Computed values

vdW-DF-C09 predicts that CdZnS2 (space group P3m1) (+3% biaxial strain in the (10-10) plane, other dimensions held) has a theoretical E$_{g}$ (direct) of 1.086 eV.
DFT (r2SCAN) predicts that a 2D sheet of TaIrTe$_{4}$ (in-plane ε$_{xx}$ = ε$_{yy}$ = +0.5%) has a nearest-neighbor distance averaged over all atoms of 2.700 Å, a z$_{max}$ − z$_{min}$ of the atomic positions of 3.976 Å, a minimum first-shell coordination distance d$_{min}$ of Te of 2.647 Å and a maximum first-shell Te–neighbour separation r$_{max}$ of 2.905 Å.
LAK gives TaRu$_{2}$Al (space group P4/mmm) (under +2.25% shear between [100] and [001]) an electronic DOS in a window of about ±0.2 eV centered on the Fermi energy of 0.190 states/eV per atom, a Fermi velocity averaged over the Fermi surface of 4.787 10⁵ m/s, a strain energy of 2.871 meV per atom and a shear stress of 2.624 GPa.
hybrid DFT (HSE06) gives Cu$_{2}$InGaO$_{4}$ (space group P-3m1) (uniaxial strain ∥ [1-100]: +2.4%) a theoretical E$_{g}$ (direct) of 2.969 eV.
rev-vdW-DF2 predicts that MoTi$_{2}$Se$_{6}$ (space group C2/m) (constrained to the MoSn$_{2}$Se$_{6}$ lattice) has a theoretical VBM–CBM gap of 0.0 eV.
Experimentally, unstrained CuAl (body-centered orthorhombic) has a band gap of 0 eV (metallic, no gap). DFT (r2SCAN) predicts that CuAl (space group P-6m2) (uniaxial strain ∥ [0001]: -2.25%) has a theoretical VBM–CBM gap of 0.0 eV.
DFT-PBEsol gives Ag$_{2}$CoAl (space group P3m1) a volume per atom of 15 Å^3/atom.
DFT (LDA) gives W$_{2}$Mo$_{2}$SeTe$_{7}$ (space group Pm) (remark: doubtful) an average electron effective mass of 0.52 m_e.
DFT-PBEsol predicts that CuAu-I-type Ga$_{2}$AsSb (constrained to the In$_{2}$AsSb lattice) has an electronic DOS in a window of about ±0.2 eV centered on the Fermi energy of 0.426 states/eV per atom.
DFT-PBE gives half-Heusler ScPtSb a directionally averaged hole effective mass (harmonic mean) of 0.196 m_e.
DFT (LDA) gives Sc$_{3}$PbC (space group Pm-3m) an electronic DOS in a window of about ±0.2 eV centered on the Fermi energy of 0.501 states/eV per atom.
DFT-PBEsol gives a 2D sheet of WMoSe$_{2}$Te$_{2}$ an a-axis lattice constant of 3.330 Å, a unit-cell parameter b of 6.082 Å, a nearest-neighbor distance averaged over all atoms of 2.598 Å and a z$_{max}$ − z$_{min}$ of the atomic positions of 3.937 Å.
r2SCAN+D3(BJ) predicts that SnCdO2 (space group P4mm) has a volume per atom of 17 Å^3/atom.
DFT (r2SCAN) predicts that CsCl-type CsBr (space group Pm-3m) (at 1 GPa) (remark: doubtful) has a directionally averaged hole effective mass (harmonic mean) of 1.115 m_e.
DFT-PBE gives YScInN3 (space group P3m1) (+1.5% biaxial strain in the (0001) plane) a strain perpendicular to the (0001) plane of -0.775 %.
LAK gives AgPtCu6 (space group P-6m2) an electronic DOS in a window of about ±0.2 eV centered on the Fermi energy of 0.275 states/eV per atom.
Experimentally, AlN (P63mc) has a volume of 10.43 Å³/atom (diffraction). DFT (LDA) gives AlN (space group Fm-3m) a volume per atom of 8 Å^3/atom.
r2SCAN+rVV10 predicts that LiHg$_{3}$O$_{2}$ (space group R-3m) has a volume per atom of 19 Å^3/atom.
As measured, ZrSi (Pnma) has a volume of 17.41 Å³/atom (diffraction). PET-MAD-S 1.6 (machine-learned potential) gives alpha-ZrSi a volume per atom of 18 Å^3/atom.
DFT-PBEsol gives La$_{3}$Sc$_{3}$Tl$_{2}$C$_{2}$ (space group P-4m2) ((001) plane strained biaxially by -1.5%) a strain energy of 4.968 meV per atom and an average in-plane stress (tensile positive) of -2.316 GPa.
DFT-PBE gives Pb5CdTe6 (space group C2/m) a directionally averaged hole effective mass (harmonic mean) of 0.179 m_e.
DFT-PBE gives Ni$_{3}$Ru$_{2}$Al$_{3}$ (space group Pmm2) an electronic DOS in a window of about ±0.2 eV centered on the Fermi energy of 0.919 states/eV per atom.
DFT (r2SCAN) gives CoRuV$_{4}$ (space group P4/mmm) a theoretical VBM–CBM gap of 0.0 eV.
DFT-PBE predicts that Cd$_{2}$Zn$_{2}$TeSe$_{3}$ (space group Fmm2) has a minimum optical phonon frequency ω$_{min}$ at the Γ point (imaginary modes negative) of 49.35 1/cm.
DFT-PBEsol gives Si$_{2}$N$_{2}$O (space group Cmc2$_{1}$) ((100) plane strained biaxially by +3%) a theoretical VBM–CBM gap of 4.6 eV.
SevenNet-0 (machine-learned potential) gives HfNiGe$_{2}$ (space group Pmn2$_{1}$) (uniaxial strain ∥ [001]: -2.4%) a volume per atom of 16 Å^3/atom.
PET-OMat-S (machine-learned potential) gives BaPb2S3 (space group P-3m1) a heat of formation of -1.0 eV/atom.
SevenNet-l3i5 (machine-learned potential) gives Ba$_{2}$PbSnO$_{6}$ (space group P4/mmm) (remark: without LO-TO splitting) a highest Γ-point phonon frequency of 593 1/cm.
DFT-PBEsol gives a 2D sheet of SnSb$_{2}$Te$_{4}$ (in-plane ε$_{xx}$ = ε$_{yy}$ = -1.5%) an ionization energy of 4.7 eV.
DFT (r2SCAN) predicts that A15 Mo$_{3}$Ge (space group Pm-3n) has a volume per atom of 15 Å^3/atom.
DFT-PBE predicts that GeS (space group F-43m) (remark: doubtful: it includes the strain energy of another functional's geometry) has an energy per atom referenced to the Pnma structure of 298.2 meV per atom.
PET-OMAD-S (machine-learned potential) predicts that Sn2Si3CGe4 (space group R3m) (+1.5% biaxial strain in the (0001) plane) has a strain energy of 4.514 meV per atom and an average in-plane stress (tensile positive) of 2.188 GPa.